Computed values

DFT-PBEsol run on CsKRbSb (space group #216) finished: average volume per atom = 40.9 A^3/atom
DFT (r2SCAN) run on CaCsI6La (space group #149) finished: density ρ = 3.648 g/cc, average nearest-neighbor distance ⟨dNN⟩ = 3.231 Å, lattice parameter a = 8.178 Å, lattice parameter c = 8.436 Å, mean distance d_avg of the 2 nearest atoms from the I site = 3.165 Å
hybrid DFT (HSE06) run on Al3Ni2 (space group #65) finished: average volume per atom = 13.5 A^3/atom
evGW0@r²SCAN run on Ge3HfO12Sr4 (space group #2), keeping the Ca4HfGe3O12 lattice finished: theoretical band-gap energy = 5.66 eV
DFT (r2SCAN) run on CuAg3Ge2S4Te2 (space group P1) finished: ΔHf = -0.26 eV atom⁻¹
DFT (LDA) run on CsCl-type FeV finished: average DOS within approximately ±0.2 eV of the Fermi level = 1.474 states/eV per atom, mean Fermi velocity ⟨vF⟩ = 2.638 10⁵ m/s, spin polarization around the Fermi energy = 56.20 %, largest atomic spin magnetic moment = 0.710 Bohr magnetons [expt.: ordered moment 1.14 μB (CsCl type, ordered, for Fe, approximate, derived from sublattice moments of 80% ordered sample)]
DFT (LDA) run on Ru3Al (space group Fm-3m) finished: net magnetization = 0.00 μ_B/atom
PET-MAD-S 1.6+D3(BJ) (machine-learned potential) run on ordered Cd0.5Hg0.25Zn0.25S (space group #156) finished: incompressibility = 64 GPa
DFT (r2SCAN) run on GaInPt5 (space group #123) finished: average volume per atom = 16.4 A^3/atom
TPSSh run on chalcopyrite AlCuS2 finished: average volume per atom = 18.6 A^3/atom [expt.: volume 18.57 Å³/atom (diffraction)]
DFT-PBEsol run on ordered In0.8Ga0.2N (space group #166) (remark: doubtful: the gap is so narrow that the bands may be inverted) finished: mh* (harmonic average over directions) = 0.603 m_e
DFT (r2SCAN) run on ordered In0.5Al0.5Y2Zn (space group #166) finished: resistivity ρ at 300 K = 51.1 uOhm cm
DFT-PBEsol run on AcAg2BS2Se2 (space group #5) finished: average volume per atom = 20.7 A^3/atom
hybrid DFT (HSE06) run on Al2AsSbO8 (space group Cmmm) (remark: without LO-TO splitting) finished: highest optical phonon frequency at Γ = 869 cm⁻¹
DFT (r2SCAN) run on ordered Cd0.2Zn0.8S0.8Te0.2 (space group #160) finished: density ρ = 4.664 g/cc, average nearest-neighbor distance ⟨dNN⟩ = 2.382 Å, lattice parameter a = 3.979 Å, lattice parameter c = 49.07 Å, mean distance d_avg of the 4 nearest atoms from the Cd site = 2.511 Å
PBEsol+D3 run on Hg3Te7Zn4 (space group #119) finished: average volume per atom = 30.5 A^3/atom
PBEsol+DMFT run on Fe3V (space group #221), +1% uniaxial deformation along [111] finished: largest persistent d-electron local moment in the paramagnet = 0.935 Bohr magnetons, largest instantaneous d-shell moment m_inst = 2.027 Bohr magnetons, quasiparticle mass renormalization = 2.310
DFT (r2SCAN) run on ordered Mg0.4Zn0.6Te (space group #139) finished: average DOS within approximately ±0.2 eV of the Fermi level = 0.306 states/eV per atom
hybrid DFT (HSE06) run on Li3Lu2Pt3ScSi3 (space group #44) finished: ΔHf = -0.98 eV atom⁻¹
hybrid DFT (HSE06) run on Fe3Cu (space group I4/mmm) finished: min. optical phonon freq. at Γ (imag. as negative) = 161.0 cm⁻¹
MACE-MPA-0 (machine-learned potential) run on ordered In0.25Ga0.25Al0.5N (space group #8) finished: ΔHf = -0.81 eV atom⁻¹
LAK run on MgYPdAg (space group F-43m) finished: ΔHf = -0.44 eV atom⁻¹
AM05 run on FePt8Ru3 (space group #12) (remark: not the ground state; doubtful) finished: net magnetization = 0.34 μ_B/atom
DFT (r2SCAN) run on zinc-blende AlAs (space group F-43m), +1.5% biaxial strain in the (110) plane, other dimensions held finished: average nearest-neighbor distance ⟨dNN⟩ = 2.477 Å, minimum first-shell distance around Al = 2.477 Å, maximum first-shell bond length around aluminum = 2.489 Å